Within DFT (PBE), Al₄N₃F₃ in C2, monoclinic is found to have a volume of 10.0 Å³ per atom.
Within DFT (PBE), 21R-SiC in R3m (+1.6% biaxial strain in the (0001) plane) is found to have a volume of 10.8 Å³ per atom. Experimentally, unstrained SiC (P3m1) has a volume of 10.34 Å³/atom (diffraction).